DFT results

PET-OMat-S (machine-learned potential) predicts that zinc-blende CdSe has an average volume per atom of 29.9 Å³/atom. Measurements on CdSe (P63mc) find a volume of 28.05 Å³/atom (diffraction).

DFT (LDA) gives hexagonal close-packed Na an average volume per atom of 33.4 Å³/atom. As measured, it has a volume of 37.81 Å³/atom (5 K, diffraction).